DFT results

Crystal	Space group	Case	Method	Remark	Result	measured
Co2PtNi2	R-3m, no. 166	-0.8% biaxial strain parallel to (0001)	DFT-PBE	-	average DOS within approximately ±0.2 eV of the Fermi level 1.170 states/eV per atom; spin polarisation of the electronic states near the Fermi level -72.64 %; largest local magnetic moment (spin contribution) 1.821 μ_B	-
Co2FeAl	P4/mmm, no. 123	-	MACE-MPA-0 (machine-learned potential)	-	ΔH_f -0.31 eV/atom	Co2FeAl (alloy, Pm-3m): formation enthalpy -90 kJ/mol (298 K, high-temperature direct synthesis calorimetry)
ilmenite-type NaNbO3	R-3	+2% uniaxial strain along [11-20]	PET-OMat-S (machine-learned potential)	-	ΔE vs. the undeformed cell 2.209 meV per atom; uniaxial stress (tension positive) 2.632 GPa	-
CrTeO6	P4/mbm, no. 127	-	DFT-PBEsol	-	ΔH_f -1.06 eV/atom	-
YMn3Hf3Ge6	P6mm, no. 183	-	PET-OMat-S (machine-learned potential)	-	incompressibility 101 GPa	-
K2Mg2PSb	P3m1, no. 156	-	PW91	doubtful: it includes the strain energy of another functional's geometry	ΔH_f -0.44 eV/atom	-
NaFeSn2F11	C2/m	-	PBE+U	-	largest local magnetic moment (spin contribution) 3.800 μ_B	-
CdHgTe2	P3m1, no. 156	+1.5% biaxial strain parallel to (0001)	DFT-PBEsol	-	lowest Γ-point phonon frequency excluding acoustic modes (imaginary reported as negative) 20.96 cm⁻¹	-
TaNbO5	Cmcm, no. 63	at 4 gigapascals	HSE06@PBE	-	calculated E_gap 3.45 eV	-
GeBi2In2Se7	P-3m1, no. 164	-	rev-vdW-DF2	-	ΔH_f -0.40 eV/atom	-
SiGe	Ama2, no. 40	+3% shear, axes [001] and [010]	DFT-PBE	-	lowest Γ-point phonon frequency excluding acoustic modes (imaginary reported as negative) 67.40 cm⁻¹	-
Al4PSb3	Pmm2, no. 25	-1% biaxial strain parallel to (001)	PET-OMat-S (machine-learned potential)	-	ΔE vs. the undeformed cell 1.545 meV per atom; average in-plane normal stress (+ tensile, − compressive) -0.887 GPa	-